First-principles data

LuNi5 in P6/mmm, +1% uniaxial strain along [1-100] by DFT (PBE) -> a 4.871 Å, c lattice constant 3.950 Å, ρ 9.650 g/cm3, average distance from each atom to its closest neighbor 2.480 Å, d_min(Lu–first shell) 2.795 Å, maximum first-shell bond length around lutetium 3.136 Å [experiment: unstrained LuNi5 (P6/mmm): a = 4.834, c = 3.969 Å (diffraction)]
Al2 C3 Zr5 in R-3m by DFT (PBEsol) -> a 3.303 Å, c lattice constant 51.47 Å, ρ 5.596 g/cm3, average distance from each atom to its closest neighbor 2.425 Å, d_min(Zr–first shell) 2.240 Å, maximum first-shell bond length around zirconium 2.367 Å
Al2O3 in Pna21, -2% biaxial strain in the (001) plane by DFT (r2SCAN) -> a 4.740 Å, b-axis length 8.145 Å, c lattice constant 9.062 Å, ρ 3.872 g/cm3, average distance from each atom to its closest neighbor 1.785 Å, d_min(O–first shell) 1.727 Å [experiment: Al2O3 (Pna21): a = 4.834, b = 8.31, c = 8.935 Å (diffraction, on the paper's own axes); unstrained Al2O3 (κ, Pna21): density 3.72 g/cm³]
Fe1 Ru1 in Cm, -0.5% (001) biaxial strain by DFT (PBEsol) (remark: doubtful) -> a 8.407 Å, b-axis length 2.561 Å, c lattice constant 7.174 Å, ρ 11.16 g/cm3, average distance from each atom to its closest neighbor 2.498 Å, d_min(Fe–first shell) 2.483 Å
tetragonal LaC2 in I4/mmm, at a pressure of 2 GPa by DFT (PBE) -> a 3.916 Å, c lattice constant 6.543 Å, ρ 5.394 g/cm3, average distance from each atom to its closest neighbor 1.738 Å, d_min(C–first shell) 1.296 Å, maximum first-shell bond length around carbon 1.296 Å [experiment: LaC2 (CaC2 type, I4/mmm) at ambient pressure: density 5290 kg/m³; LaC2 (body-centred tetragonal, I4/mmm) at ambient pressure: a = 3.94, c = 6.572 Å]
H4NF-I by DFT (PBE) -> a 4.445 Å, c lattice constant 7.214 Å, ρ 0.997 g/cm3, average distance from each atom to its closest neighbor 1.153 Å, d_min(F–first shell) 1.665 Å, maximum first-shell bond length around fluorine 1.665 Å [experiment: a = 4.441, c = 7.173 Å (wurtzite (B4)), density 1 g/cm³ (solid, 298 K)]
Nb1 O5 Ta1 in P2/m, +2.4% (001) biaxial strain by DFT (r2SCAN) -> a 5.713 Å, b-axis length 3.643 Å, c lattice constant 12.12 Å, ρ 4.659 g/cm3, average distance from each atom to its closest neighbor 1.858 Å, maximum first-shell bond length around oxygen 1.934 Å
Mo1 Nb1 S8 W2 in Imm2, -4.5% axial strain in the [001] direction by PBE+D3(BJ) -> a 3.231 Å, b-axis length 24.02 Å, c lattice constant 5.280 Å, ρ 6.589 g/cm3, average distance from each atom to its closest neighbor 2.386 Å, d_min(W–first shell) 2.379 Å
Ge4 Si1 Sn3 in P-43m by DFT (PBE) -> a 6.056 Å, ρ 5.044 g/cm3, average distance from each atom to its closest neighbor 2.555 Å
Ge2 O8 Si1 Sn1 in C2/m, -0.5% axial strain in the [001] direction by DFT (PBEsol) -> a 8.818 Å, b-axis length 5.874 Å, c lattice constant 4.461 Å, ρ 6.038 g/cm3, average distance from each atom to its closest neighbor 1.845 Å, d_min(O–first shell) 1.776 Å
S1 Se3 W2 in Cm, +1.5% (100) biaxial strain by PBE+D3(BJ) -> a 12.67 Å, b-axis length 3.302 Å, c lattice constant 5.714 Å, ρ 8.942 g/cm3, average distance from each atom to its closest neighbor 2.479 Å, d_min(Se–first shell) 2.538 Å
Eu6Pt13Al4 in Im-3m by PBE+U -> a 9.724 Å
Mg1 O6 Sb2 in P42/mnm, -1.5% (001) biaxial strain by DFT (PBE) -> a 4.657 Å, c lattice constant 9.466 Å, ρ 5.887 g/cm3, average distance from each atom to its closest neighbor 2.007 Å, d_min(Sb–first shell) 1.998 Å, maximum first-shell bond length around antimony 2.020 Å [experiment: unstrained Mg1 O6 Sb2 (bystromite, P42/mnm): density 5.7 g/cm³; unstrained Mg1 O6 Sb2 (trirutile, P42/mnm): a = 4.63, c = 9.21 Å]
Ga2InP3 in P3m1, -0.75% biaxial strain in the (0001) plane by DFT (r2SCAN) -> a 3.928 Å, c lattice constant 9.775 Å, ρ 4.414 g/cm3, average distance from each atom to its closest neighbor 2.381 Å, d_min(In–first shell) 2.478 Å, maximum first-shell bond length around indium 2.546 Å
Al2 Lu1 O6 Y1 in P4/mmm, at a pressure of 4.5 GPa by DFT (PBEsol) -> a 3.650 Å, c lattice constant 7.299 Å, ρ 7.066 g/cm3, average distance from each atom to its closest neighbor 1.974 Å, d_min(O–first shell) 1.819 Å, maximum first-shell bond length around oxygen 1.831 Å
Sb1 Sc1 Se2 Te1, two-dimensional crystal by DFT (PBEsol) -> a 3.984 Å, average distance from each atom to its closest neighbor 2.793 Å, vertical distance between the top and bottom atoms 6.721 Å
Nb5C2N3 in R-3m, at 8 GPa by DFT (PBEsol) -> a 3.089 Å, c lattice constant 38.04 Å, ρ 8.408 g/cm3, average distance from each atom to its closest neighbor 2.173 Å, d_min(C–first shell) 2.159 Å, maximum first-shell bond length around carbon 2.161 Å
rhombohedral Sb in R-3m, at 1.5 GPa by DFT (PBE) -> a 4.348 Å, c lattice constant 11.19 Å, ρ 6.623 g/cm3, average distance from each atom to its closest neighbor 2.942 Å, d_min(Sb–first shell) 2.942 Å, maximum first-shell bond length around antimony 2.942 Å [experiment: Sb (R-3m) at ambient pressure: a = 4.308, c = 11.274 Å; Sb (α, R-3m) at ambient pressure: density 6684 kg/m³ (293 K)]
Cu2 F5 Li1 in Cmcm by DFT (PBEsol) -> a 3.832 Å, b-axis length 10.29 Å, c lattice constant 9.723 Å, ρ 3.968 g/cm3, average distance from each atom to its closest neighbor 1.912 Å, d_min(F–first shell) 1.880 Å
Nb1 O6 Ru1 Sr2 in I4/m, -1.5% (001) biaxial strain by DFT (PBE) -> a 5.561 Å, c lattice constant 8.134 Å, ρ 6.141 g/cm3, average distance from each atom to its closest neighbor 2.116 Å, d_min(Ru–first shell) 2.004 Å, maximum first-shell bond length around ruthenium 2.053 Å
Al4B4N4As3P in P-6m2 by PBE+D3(BJ) -> a 6.451 Å, c lattice constant 6.525 Å, ρ 3.269 g/cm3, average distance from each atom to its closest neighbor 1.850 Å, d_min(As–first shell) 1.868 Å, maximum first-shell bond length around arsenic 1.888 Å
Cu3 F12 K4 Ni1 in Im-3m by PBE+U -> a 8.163 Å
Mo3 Re1 S5 Se3 in P3m1, +1% axial strain in the [1-100] direction by PBE+D3(BJ) -> a 3.233 Å, c lattice constant 24.40 Å, ρ 6.595 g/cm3, average distance from each atom to its closest neighbor 2.440 Å, d_min(Mo–first shell) 2.405 Å, maximum first-shell bond length around molybdenum 2.530 Å
Mn2 Mo1 O8 V1 in C2/m by PBE+U -> a 10.27 Å, b-axis length 9.123 Å, c lattice constant 7.319 Å, angle between the a and c axes of the conventional cell 106.7 °